Calculated properties

crystal; space group; functional; result; measured
vacancy-ordered double perovskite Cs₂ZrBr₆; -; r2SCAN+rVV10; net moment 0.00 μB per atom; -
Mg2PN3; Cmc21; r²SCAN; electronic permittivity by r2SCAN 3.97; -
Cs₂TiBr₆; Fm-3m, no. 225; r2SCAN+rVV10; "density 4.40 g/cm³; energy above competing phases -82 meV/atom; cohesive energy 3.47 eV/atom"; -
vacancy-ordered double perovskite Rb₂HfCl₆; Fm-3m, no. 225; r2SCAN+rVV10; bulk modulus 18 GPa; -
NaBiSe2; R-3m; r2SCAN+rVV10; calculated least direct gap 1.58 eV; -
vacancy-ordered double perovskite Cs₂SnCl₆; -; r2SCAN+rVV10; net moment 0.00 μB per atom; -
vacancy-ordered double perovskite Cs₂ZrCl₆; -; r2SCAN+rVV10; energy of formation -2.40 eV per atom; formation enthalpy = -1992 kJ/mol (298 K)
Ag₂SiS₃; Cmc2₁, no. 36; DD-r2SCANH with spin-orbit coupling; excess of the least direct gap over the band gap by DD-r2SCANH 0.41 eV; -
SrAg₂Ge₂; I4/mmm, no. 139; r²SCAN; bulk modulus 69 GPa; -
Ca2BiBr; R-3m; r2SCAN+rVV10; "shear modulus 15 GPa; Young's modulus 38 GPa"; -
K2TiBr6; Fm-3m; r2SCAN+rVV10; energy of formation -1.66 eV per atom; K2TiBr6 (phase not stated): formation enthalpy = -1493 kJ/mol
Sr2BiI; R-3m; HSE06; calculated least direct gap 1.58 eV; -
vacancy-ordered double perovskite Cs₂HfBr₆; -; HSE06; calculated least direct gap 4.39 eV; -
Ba₂PBr; R-3m, no. 166; r2SCAN+rVV10; "shear modulus 17.7 GPa; Young's modulus 45 GPa"; -
Na₂TiCl₆; Fm-3m, no. 225; r2SCAN+rVV10; "density 2.37 g/cm³; cohesive energy 3.60 eV/atom"; -
Ag₂GeS₃; Cmc2₁, no. 36; r²SCAN; volume 22.4 Å³ per atom; volume = 22.06 Å³/atom (diffraction)